Calculated properties

When C26H28N4O2 (space group P21/c) (at 1 GPa) is calculated with rVV10, the a-axis length is 6.062 angstrom, the unit cell dimension b is 15.08 angstrom, the unit-cell parameter c is 11.96 angstrom, the density is 1.427 g/cm^3, the avg. NN distance r<sub>NN</sub> is 1.144 angstrom and the shortest O–neighbor distance in the first coordination shell is 1.250 angstrom. Experiment gives C26H28N4O2 (P21/c) a = 6.186 Å (single crystal, 243 K, single-crystal X-ray diffraction, on the paper's own axes).